Calculated properties

triclinic AsF₄ (P1), under 6 GPa by GW (G0W0 from r2SCAN) → calculated direct gap E_g,dir 8.455 eV
trigonal ordered LiSe₀.₇₅S₀.₂₅ (P3m1), +5.4% shear deformation between [0001] and [112̄0] by HSE06 → calculated direct gap E_g,dir 1.385 eV, E_strained − E_unstrained 1.081 meV atom⁻¹, shear component of the stress tensor 0.371 GPa
rhombohedral Al₄As₂NP (R3m) by HSE06 → calculated direct gap E_g,dir 0.433 eV, orientationally averaged effective hole mass (harmonic average) 0.283 m0, G_VRH 31.78 GPa, VRH-averaged elastic modulus E 85.53 GPa, C11 122.9 GPa, C12 89.11 GPa
tetragonal AsGa₂In₂Sb₃ (P4̄m2), fixed In₂Al₂AsSb₃ cell by HSEsol → calculated direct gap E_g,dir 0.295 eV
orthorhombic O₅Sb₂Zr (Cmc2₁) by WC → calculated direct gap E_g,dir 2.115 eV
trigonal Mo₂S₅SeW (P3m1) by LDA (VWN) → calculated direct gap E_g,dir 1.187 eV
monoclinic SSeSi (C2/m), (001) plane strained biaxially by -4.5%, remaining dimensions unchanged by DD-r2SCANH → calculated direct gap E_g,dir 4.449 eV
orthorhombic FeTe₂ by mBEEF → calculated direct gap E_g,dir 0.973 eV
orthorhombic CaF₂ (Pnnm) by HSE06 → calculated direct gap E_g,dir 8.912 eV; vs measured: CaF2 (fluorite, Fm-3m): smallest direct gap = 11.7 eV (single crystal, Γ15-Γ1 interband transition, above exciton peak, reflection spectra)
monoclinic HfK₂PbTe₄ (P2/m), under 1.5 GPa by DD-PBE0 → calculated direct gap E_g,dir 0.889 eV
tetradymite-type Bi₂Se₂Te by r2SCAN+rVV10 → calculated direct gap E_g,dir 0.971 eV; vs measured: Bi2Se2Te (alloy, R-3m): band gap = 0.25 eV (ARPES at 10-80 K)
tetragonal CdNaO₄P (I4̄), (100) plane strained biaxially by +3% by HSE06 → calculated direct gap E_g,dir 5.272 eV
cubic F₆MgSn (Fm3̄m), under 4 GPa by HSE06 → calculated direct gap E_g,dir 7.855 eV
α-cristobalite GeO2 (P41212), +3% biaxial strain in the (110) plane, other dimensions held by HSE06 → calculated direct gap E_g,dir 5.449 eV; vs measured: unstrained GeO2 (rutile, P42/mnm): band gap = 4.68 eV
rhombohedral AgAuF₆ (R3̄) by BEEF-vdW (remark: doubtful: it relaxed to a cell whose proportions differ from the given one's by over 8%) → calculated direct gap E_g,dir 0.855 eV
rhombohedral ordered AlP₀.₈As₀.₂ (R3m) by LDA → calculated direct gap E_g,dir 2.262 eV
orthorhombic MgSe₂ (Pnnm) by PBEsol → calculated direct gap E_g,dir 1.139 eV
tetragonal Al₂As₅Ga₂In (I4̄m2), uniaxial strain ∥ [110]: -3% by PBEsol → calculated direct gap E_g,dir 0.534 eV
monoclinic CsHS (P2₁/m), (010) plane strained biaxially by +1%, remaining dimensions unchanged by DD-RSH-CAM → calculated direct gap E_g,dir 6.004 eV
trigonal CaO₈Zn₇ (P3m1), (101̄0) plane strained biaxially by +2.25%, remaining dimensions unchanged by AM05 → calculated direct gap E_g,dir 1.027 eV
monoclinic CsKLi₂Se₄Zr (P2), uniaxial strain ∥ [100]: -1% by DD-PBE0 → calculated direct gap E_g,dir 4.183 eV
monoclinic BaP₃ (C2/m), (100) plane strained biaxially by +2% by HSE06 → calculated direct gap E_g,dir 1.336 eV
monoclinic HfPt₂Se₈Sn (P2/m), uniaxial strain ∥ [100]: +2.4% by HSE06+D3(BJ) → calculated direct gap E_g,dir 0.753 eV, E_strained − E_unstrained 3.924 meV atom⁻¹, uniaxial stress (+ tensile, − compressive) 2.387 GPa
monoclinic HRbSn (P2₁/m), fixed KSnH cell by PBEsol → calculated direct gap E_g,dir 0.672 eV
monoclinic HgPb₂Se₆Sn₃ (Cm), fixed Pb₂Sn₃HgS₆ cell by vdW-DF2 (remark: doubtful: the gap is so narrow that the bands may be crossed or inverted) → calculated direct gap E_g,dir 0.544 eV
Mg2Zn3S5 (R3m) by B3PW91 → calculated direct gap E_g,dir 3.843 eV
monoclinic Ag₄Br₂ClH (P2/m) by r2SCAN → calculated direct gap E_g,dir 1.161 eV
monoclinic S₃Zr (P2₁/m), uniaxial strain ∥ [010]: -1.5% by HSE06+D3(BJ) → calculated direct gap E_g,dir 1.884 eV, E_strained − E_unstrained 2.171 meV atom⁻¹, uniaxial stress (+ tensile, − compressive) -2.402 GPa; vs measured: unstrained S3Zr (ZrSe3 type, P21/m): smallest direct gap = 2.57 eV (single crystal, E perpendicular to b, optical absorption)
Ca4Cd2SbAsBi2 (Cm) by HSE06 → calculated direct gap E_g,dir 0.792 eV
rhombohedral SeZn (R3m) by r2SCAN+D3(BJ)-ATM → calculated direct gap E_g,dir 1.901 eV; vs measured: SeZn (F-43m): band gap = 2.7 eV (p-type)
monoclinic Al₄As₃Ga₂N₃ (Cm), uniaxial strain ∥ [100]: -0.8% by HISS (remark: doubtful) → calculated direct gap E_g,dir 0.793 eV
trigonal Cd₃HgS₂Te₂ (P3m1), uniaxial strain ∥ [0001]: -1% by r2SCAN → calculated direct gap E_g,dir 0.155 eV